Simulation summary

ordered Ta0.5Nb0.5WSi4 (Cmmm, no. 65), Cmmm atomic arrangement with 100% mixed pairs | PET-OMAD-S (machine-learned potential) | volume: 14 Å³/atom
Ca4CI4 (I4/mmm, no. 139) | PBEsol | volume: 28 Å³/atom
Al3Ta3N8 (P-6, no. 174) | CHGNet 0.3.0 (machine-learned potential) | volume: 14 Å³/atom
CaPb9Co2 (P6/mmm, no. 191) | PBE | volume: 29 Å³/atom
W6PtAl (Pm-3, no. 200) | PBE | volume: 16 Å³/atom
K2PdC2 (P-3m1) | PBE | volume: 24 Å³/atom
niobium arsenide (P63/mmc, no. 194) | LDA | volume: 17 Å³/atom [measured: NbAs (I41md): volume 17.39 Å³/atom (diffraction)]
PtTe (P63/mmc) | PBEsol | volume: 21 Å³/atom [measured: volume 19.93 Å³/atom (diffraction)]